Computed values

monoclinic Cu7Zn (space group P2/m) (uniaxially strained by -3% along [100]) was studied in PBEsol, where its a equals 4.257 angstrom, its cell parameter along the b axis equals 2.593 angstrom, its unit cell dimension c equals 8.490 angstrom, its density equals 9.237 g cm⁻³, its mean NN distance equals 2.489 angstrom and its shortest bond length from Zn to its first coordination sphere equals 2.492 angstrom.
Within PBEsol, D022 titanium trialuminide (+3% biaxial strain in (001), no Poisson relaxation) (remark: doubtful) is found to have an E(ε) − E(0) of 22.48 meV/atom.
Within PBE, monoclinic GeZrO4 (space group P21/m) is found to have a V/N of 12.0 A^3/atom. When GeZrO4 (I41/a) is measured, the volume is 10.41 Å³/atom (diffraction).
rhombohedral HfZr4C2P3 (space group R-3m) was studied in SevenNet-0 (machine-learned potential), where its V/N equals 16.2 A^3/atom.
Within LDA, Al (space group Fm-3m) is found to have an incompressibility of 84 GPa. Experiment gives Al (Fm-3m) a bulk modulus of 70 GPa (approximate).
A nanosheet of SnYSbTe4 was studied in PBE, where its mean NN distance equals 3.071 angstrom, its thickness d from the bottommost to the topmost atom equals 11.02 angstrom, its a equals 4.395 angstrom and its ⟨dNN⟩ (Y site, 6-fold coordination) equals 3.108 angstrom.
Within PBEsol, calcite-type iron borate (without spin polarization) is found to have a computed electronic band gap of 0.00 eV.
Within PBE, GeSi3 (space group Fmm2) (+2% biaxial strain in the (100) plane, other dimensions held) is found to have an E(ε) − E(0) of 9.576 meV/atom and an average in-plane stress (tensile positive) of 3.294 GPa.
Within SevenNet-0 (machine-learned potential), monoclinic Ir2PtNiSi4 (space group Pm) is found to have a V/N of 14.3 A^3/atom.
Within vdW-DF-cx, orthorhombic tellurium (space group Pmma) (remark: doubtful) is found to have a computed electronic band gap of 0.00 eV. Experimentally, Te (P3121) has a band gap of 0.34 eV (bulk).
hexagonal dichromium nitride was studied in PBE, where its average DOS within approximately ±0.2 eV of the Fermi level equals 1.059 states/eV per atom.
beta-copper(I) tetraiodomercurate(II) (space group I-42m) was studied in r2SCAN, where its formation energy per atom equals -0.42 eV per atom.